Ag5 Al7 Sr1 (Imm2)
functional: r2SCAN
hyperbolic bandwidth: 0.00 eV
absorptive part ε2 of the interband dielectric function averaged from 800 to 2500 nm: 46

Ag3 Cu1 Sr4 (Pmm2)
functional: r2SCAN
Fermi-level DOS projected onto Sr 4d orbitals (per eV per Sr atom): 0.71
Fermi-level DOS projected onto Cu 3d orbitals (per eV per Cu atom): 0.052
Fermi-level DOS projected onto Ag 4d orbitals (per eV per Ag atom): 0.030

CuSi2P3 (Cc)
functional: r2SCAN
electron effective mass m* along a direction tilted 35° from the reciprocal axis a*: 0.18 mₑ
me* along b: 0.47 mₑ
effective mass mn* for electrons 35° away from the c axis: 4.8 mₑ

Hf1 Ni9 Si2 (P4/mmm)
functional: r2SCAN
CIE L*: 82
redness (a*): 2
b*: 7
metric chroma C*ab: 7

B1 Hf5 In3 (P6_3/mcm)
functional: r2SCAN
Fermi-level DOS projected onto Hf 5d orbitals (per eV per Hf atom): 0.67
Fermi-level DOS projected onto In 5s orbitals (per eV per In atom): 0.019
Fermi-level DOS projected onto In 5p orbitals (per eV per In atom): 0.21
Fermi-level DOS projected onto B 2p orbitals (per eV per B atom): 0.12

U3TiGe5 (P63/mcm)
functional: r2SCAN
absolute local spin moment on U including SOC: 1.85 Bohr magnetons
absolute local spin moment on Ti including SOC: 0.17 Bohr magnetons
total spin magnetization with SOC: 1.87 μB per formula unit

C9H6O7Sr (P-1)
functional: r2SCAN+rVV10
mean atomic volume: 10.2 Å³ per atom
expt.: volume 10.61 Å³/atom (200 K, diffraction)

Co1 O6 Pb1 Se2 (Pna2_1)
functional: r2SCAN+U
per-atom electron population of the occupied Pb(6s) states: 1.9
DOS-weighted average of E − E_VBM over occupied Pb 6s states: -5.88 eV
per-atom electron population of the occupied Pb(6p) states: 0.9
DOS-weighted average of E − E_VBM over occupied Pb 6p states: -3.65 eV
per-atom electron population of the occupied Co(3d) states: 7.2
DOS-weighted average of E − E_VBM over occupied Co 3d states: -2.40 eV

Nb6 Te8 Zn1 (P-3)
functional: r2SCAN
DOS at EF with SOC: 0.45 per eV per atom

perovskite SrPdH3
functional: r2SCAN
absorptive part ε2 of the interband dielectric function averaged from 800 to 2500 nm: 7.1

Ca2MgPd3Sn4 (P-4m2)
functional: r2SCAN
Pd–Sn nearest-neighbor distance: 2.62 Å
Mg–Sn nearest-neighbor distance: 2.79 Å
Ca–Sn nearest-neighbor distance: 3.38 Å

La3 Se4 Sr1 (Cmmm)
functional: r2SCAN+rVV10
electronic density of states at the Fermi level N(EF): 0.50 per eV per atom

Ga10 O20 Sr3 Ti1 (C2/m)
functional: r2SCAN
energy above the convex hull: 15 meV/atom
E_coh per atom: 5.23 eV/atom
ρ: 5.04 g/cm3

Bi1 Mg1 O6 Sr2 (P2_1/c)
functional: r2SCAN
mean atomic volume: 13.6 Å³ per atom

F8 Na1 Zr2 (C2/m)
functional: r2SCAN
mean atomic volume: 11.8 Å³ per atom

Cu2 Ir1 O6 Zn1 (R3)
functional: HSE06
computed band gap: 0.67 eV